Simulation summary

According to DFT (PBEsol), GeSn3Si2N8 in C2 (+1.5% biaxial strain in the (001) plane) has a cell volume per atom of 12.6 Å³/atom.
According to PBE+D3(BJ), AlCu2InO4 in P-3m1, #164 (under biaxial strain of -0.8% in the (0001) plane) has a cell volume per atom of 11.9 Å³/atom.
At the PET-OMat-S (machine-learned potential) level, In3Al2GaP3As3 in Cm, #8 (under uniaxial strain of -1% in the [001] direction) shows a cell volume per atom of 24.8 Å³/atom.
At the DFT (PBEsol) level, zinc metasilicate (ZnSiO3) in R32, #155 (under uniaxial strain of +1.5% in the [11-20] direction) shows a cell volume per atom of 9.0 Å³/atom. As measured, unstrained ZnSiO3 (C2/c) has a volume of 11.05 Å³/atom (diffraction).
According to CHGNet 0.3.0 (machine-learned potential), elemental silver (Ag) in C2/m, #12 (under biaxial strain of +2.4% in the (001) plane) has a cell volume per atom of 18.1 Å³/atom. When unstrained Ag (Fm-3m) is measured, the volume is 16.87 Å³/atom (diffraction).
At the CHGNet 0.3.0 (machine-learned potential) level, rutile nickel difluoride shows a cell volume per atom of 11.5 Å³/atom. Experiment gives it a volume of 11.11 Å³/atom (diffraction).
According to DFT (PBE), KLaZrTiO6 in P2/m has a cell volume per atom of 13.3 Å³/atom.
At the DFT (PBE) level, RuCoNi2 in Cc (-1.2% uniaxial strain along [100]) shows a cell volume per atom of 11.7 Å³/atom.
According to r²SCAN+rVV10, LuCuF2Cl2 in P4mm, #99 has a cell volume per atom of 16.7 Å³/atom.
At the PET-MAD-S 1.6 (machine-learned potential) level, Pd6Ge2Si in P-6, #174 (under biaxial strain of -2.4% in the (0001) plane) shows a cell volume per atom of 14.7 Å³/atom.
At the PBE+D3(BJ) level, ordered Sb2S1.5Se1.5 in P21/m, #11 (under biaxial strain of -1% in the (001) plane) shows a cell volume per atom of 24.7 Å³/atom.
At the PW91 level, hcp nickel (under biaxial strain of -2.4% in the (11-20) plane) shows a cell volume per atom of 10.7 Å³/atom. In experiments on unstrained Ni (Fm-3m), the volume is 10.94 Å³/atom (293 K, diffraction).
According to DFT (PBE), rutile zinc difluoride has a cell volume per atom of 12.2 Å³/atom. As measured, it has a volume of 11.56 Å³/atom (diffraction).
According to DFT (r2SCAN), ZnPb3 in P63/mmc has a cell volume per atom of 27.8 Å³/atom.
At the DFT (PBE) level, BaPd2As2 in P4/mmm shows a cell volume per atom of 22.5 Å³/atom.
According to DFT (PBE), L12 LuAl3 in Pm-3m, #221 has a cell volume per atom of 18.4 Å³/atom.
According to GFN1-xTB (tight binding), Ga2TiO5 in C2/c, #15 (under uniaxial strain of +0.8% in the [010] direction) has a cell volume per atom of 10.0 Å³/atom.
According to rigid-ion Morse (force field), ScZnAlO4 in R3m (+0.75% biaxial strain in the (0001) plane) has a cell volume per atom of 10.7 Å³/atom.
At the GFN1-xTB (tight binding) level, B20 cobalt monosilicide (under biaxial strain of +1.2% in the (001) plane) shows a cell volume per atom of 11.7 Å³/atom.
At the PET-MAD-S 1.6 (machine-learned potential) level, Sm-type metallic lithium shows a cell volume per atom of 21.1 Å³/atom. As measured, Li (R-3m) has a volume of 21.06 Å³/atom (20 K, diffraction).
At the DFT-LDA level, SbInSeTe2 in R3m, #160 shows a cell volume per atom of 28.6 Å³/atom.
At the BLYP level, bcc cobalt shows a cell volume per atom of 11.6 Å³/atom. Measurements on Co (Fm-3m) find a volume of 11.13 Å³/atom (291 K, diffraction).
According to PET-OMAD-S+D3(BJ) (machine-learned potential), WMo3S6Se2 in Cm, #8 has a cell volume per atom of 16.9 Å³/atom.
According to DFT (PBE), Ir6Pt in R-3m, #166 (under uniaxial strain of +0.5% in the [0001] direction) has a cell volume per atom of 14.7 Å³/atom.